DFT results

formula  space group  case  theory  result  experiment
PbHfSrBaO₆  F-43m  -  DFT (PBEsol)  density 8.020 g/cm^3; mean NN distance 2.236 Å; a-axis lattice constant 8.365 Å; average distance from the Pb site to its 6 nearest neighbors 2.138 Å  -
HgZn₅Te₆  P3m1  -  DFT-LDA  density 6.455 g/cm^3; mean NN distance 2.600 Å; a-axis lattice constant 4.276 Å; cell parameter along the c axis 21.01 Å; average distance from the Zn site to its 4 nearest neighbors 2.601 Å  -
CdSnAs₂ (cadmium tin diarsenide)  P-4m2  -  DFT (PBEsol)  density 5.642 g/cm^3; mean NN distance 2.623 Å; a-axis lattice constant 4.278 Å; cell parameter along the c axis 6.126 Å; minimum pair distance r_min around Sn sites 2.647 Å  CdSnAs2 (chalcopyrite, I-42d): density = 5.72 g/cm³
OsCaO₂Se  P4/mmm  -  DFT (PBE)  density 6.762 g/cm^3; mean NN distance 2.263 Å; a-axis lattice constant 3.883 Å; cell parameter along the c axis 5.558 Å; average distance from the Se site to its 6 nearest neighbors 2.757 Å  -
Mo2Co3Pt3  Pmmm  -  DFT (PBEsol)  density 15.02 g/cm^3; mean NN distance 2.594 Å; a-axis lattice constant 3.659 Å; b 3.818 Å; cell parameter along the c axis 7.550 Å; average distance from the Pt site to its 12 nearest neighbors 2.664 Å  -
BiNbC2  R3m  -  PBE+D3(BJ)  density 7.377 g/cm^3; mean NN distance 2.121 Å; a-axis lattice constant 3.463 Å; cell parameter along the c axis 21.19 Å; average distance from the Nb site to its 4 nearest neighbors 2.059 Å  -
Sb (elemental antimony)  Cmce  -  PBE+D3(BJ)  density 6.808 g/cm^3; mean NN distance 2.877 Å; a-axis lattice constant 4.324 Å; b 11.98 Å; cell parameter along the c axis 4.586 Å; average distance from the Sb site to its 3 nearest neighbors 2.903 Å  Sb (Cmce): a = 4.3, c = 4.7 Å (film, 2.1 nm, LEED, on the paper's own axes); Sb (alpha (grey), rhombohedral, R-3m): density = 6.68 g/cm³ (298 K)
PbGeSSe  Amm2  -  rev-vdW-DF2  density 6.669 g/cm^3; mean NN distance 2.657 Å; a-axis lattice constant 4.199 Å; b 4.094 Å; cell parameter along the c axis 11.32 Å; average distance from the Ge site to its 5 nearest neighbors 2.836 Å  -
SnZrPb₂O₆  P4/mmm  -  r2SCAN meta-GGA  density 8.537 g/cm^3; mean NN distance 2.216 Å; a-axis lattice constant 4.134 Å; cell parameter along the c axis 8.197 Å; average distance from the Zr site to its 6 nearest neighbors 2.072 Å  -
Sc2Se2Te  R-3m  -  rVV10  density 4.635 g/cm^3; mean NN distance 2.725 Å; a-axis lattice constant 4.012 Å; cell parameter along the c axis 28.95 Å; average distance from the Sc site to its 6 nearest neighbors 2.853 Å  -
rutile-type ruthenia  -  -  r2SCAN meta-GGA  density 7.064 g/cm^3; mean NN distance 1.936 Å; a-axis lattice constant 4.483 Å; cell parameter along the c axis 3.113 Å; minimum pair distance r_min around Ru sites 1.936 Å  density = 7 g/cm³, a = 4.51, c = 3.11 Å (tetragonal)
Nb₃CS₂  P-3m1  -  DFT (PBEsol)  density 7.019 g/cm^3; mean NN distance 2.377 Å; a-axis lattice constant 3.135 Å; cell parameter along the c axis 19.73 Å; average distance from the S site to its 6 nearest neighbors 2.586 Å  -
AlWTiC  P-6m2  P-6m2 order with 33% unlike pairs  DFT-LDA  density 8.661 g/cm^3; mean NN distance 2.254 Å  -
α-quartz SiO2  P3121  -  r2SCAN meta-GGA  density 2.627 g/cm^3; mean NN distance 1.612 Å; a-axis lattice constant 4.925 Å; cell parameter along the c axis 5.423 Å; minimum pair distance r_min around Si sites 1.612 Å  density = 2.65 g/cm³ (β-quartz (low-temperature, trigonal), 298 K), a = 4.913, c = 5.405 Å (alpha-quartz, powder XRD)
Pd₂CoRuSi₈  P2/m  -  DFT-LDA  density 5.761 g/cm^3; mean NN distance 2.337 Å; a-axis lattice constant 6.847 Å; b 3.887 Å; cell parameter along the c axis 6.897 Å; angle β between the conventional lattice vectors a and c 110.2 degrees  -
InTe (indium(II) telluride)  P6₃/mmc  -  PBE+D3(BJ)  density 6.734 g/cm^3; mean NN distance 3.110 Å; a-axis lattice constant 4.255 Å; cell parameter along the c axis 7.624 Å; minimum pair distance r_min around In sites 3.110 Å  InTe (I4/mcm): density = 6.29 g/cm³ (298 K)
hexagonal NiSe  P63/mmc  -  DFT (PBEsol)  density 7.759 g/cm^3; mean NN distance 2.464 Å; a-axis lattice constant 3.652 Å; cell parameter along the c axis 5.101 Å; average distance from the Se site to its 6 nearest neighbors 2.464 Å  density = 7.2 g/cm³ (hexagonal, 298 K), a = 3.66, c = 5.36 Å (NiAs type)
V₂SbTe₂  P6₃/mmc  -  rev-vdW-DF2  density 6.823 g/cm^3; mean NN distance 2.701 Å; a-axis lattice constant 3.741 Å; cell parameter along the c axis 19.23 Å; average distance from the V site to its 7 nearest neighbors 2.802 Å  -
wurtzite magnesium monosulfide  P6₃mc  -  r2SCAN meta-GGA  density 2.073 g/cm^3; mean NN distance 2.446 Å; a-axis lattice constant 4.021 Å; cell parameter along the c axis 6.447 Å; average distance from the S site to its 4 nearest neighbors 2.448 Å  MgS (cubic, Fm-3m): density = 2.68 g/cm³ (298 K)
Hg8SeS4Te3  Cmm2  -  DFT (PBEsol)  density 8.953 g/cm^3; mean NN distance 2.716 Å; a-axis lattice constant 6.688 Å; b 10.53 Å; cell parameter along the c axis 11.56 Å; first-shell ⟨d⟩ at the Hg site 3.351 Å  -
CuIr₂  I4/mmm  -  DFT (PBE)  density 17.85 g/cm^3; mean NN distance 2.671 Å; a-axis lattice constant 2.721 Å; cell parameter along the c axis 11.26 Å; average distance from the Ir site to its 12 nearest neighbors 2.693 Å  -
SnCdLi₂S₄  I-42m  -  r2SCAN meta-GGA  density 3.419 g/cm^3; mean NN distance 2.429 Å; a-axis lattice constant 5.666 Å; cell parameter along the c axis 11.29 Å; average distance from the Li site to its 4 nearest neighbors 2.422 Å  -
CoMnSSe  R3m  -  DFT (PBEsol)  density 6.434 g/cm^3; mean NN distance 2.347 Å; a-axis lattice constant 3.473 Å; cell parameter along the c axis 33.34 Å; average distance from the Co site to its 6 nearest neighbors 2.418 Å  -
rutile niobium(IV) oxide  -  -  DFT (PBE)  density 5.811 g/cm^3; mean NN distance 2.027 Å; a-axis lattice constant 4.950 Å; cell parameter along the c axis 2.913 Å; average distance from the Nb site to its 6 nearest neighbors 2.057 Å  density = 5.9 g/cm³ (rutile type), a = 4.84, c = 2.99 Å (rutile type, powder)
TaLaPb₂O₆  Pmm2  -  rev-vdW-DF2  density 7.948 g/cm^3; mean NN distance 2.097 Å; a-axis lattice constant 3.991 Å; b 8.016 Å; cell parameter along the c axis 5.422 Å; average distance from the La site to its 5 nearest neighbors 2.322 Å  -
Sn₇Ge  P-43m  -  DFT (PBE)  density 5.389 g/cm^3; mean NN distance 2.782 Å; a-axis lattice constant 6.530 Å; average distance from the Sn site to its 4 nearest neighbors 2.842 Å  -
PbRuSr₂O₆  I4/m  -  DFT (PBEsol)  density 6.989 g/cm^3; mean NN distance 2.106 Å; a-axis lattice constant 5.696 Å; cell parameter along the c axis 8.486 Å; average distance from the Pb site to its 6 nearest neighbors 2.261 Å  -
Fe₃SSe₂  P3m1  -  DFT (PBE)  density 4.958 g/cm^3; mean NN distance 2.291 Å; a-axis lattice constant 3.707 Å; cell parameter along the c axis 20.12 Å; first-shell ⟨d⟩ at the Fe site 2.324 Å  -
CdTi₂  I4/mmm  -  DFT (PBE)  density 6.230 g/cm^3; mean NN distance 2.832 Å; a-axis lattice constant 2.864 Å; cell parameter along the c axis 13.53 Å; average distance from the Ti site to its 12 nearest neighbors 2.941 Å  a = 2.865, c = 13.42 Å (powder, X-ray diffraction)
Sn₂HfBa₃O₉  P4/mmm  -  DFT (PBE)  density 7.302 g/cm^3; mean NN distance 2.266 Å; a-axis lattice constant 4.199 Å; cell parameter along the c axis 12.54 Å; average distance from the Sn site to its 5 nearest neighbors 2.095 Å  -
TiWN2  P-6m2  -  DFT (PBEsol)  density 11.17 g/cm^3; mean NN distance 2.130 Å; a-axis lattice constant 2.868 Å; cell parameter along the c axis 5.421 Å; average distance from the Ti site to its 6 nearest neighbors 2.159 Å  -
Y2Ga2AlN5  R3m  -  DFT-LDA  density 6.310 g/cm^3; mean NN distance 2.191 Å; a-axis lattice constant 3.148 Å; cell parameter along the c axis 38.12 Å; average distance from the Y site to its 6 nearest neighbors 2.320 Å  -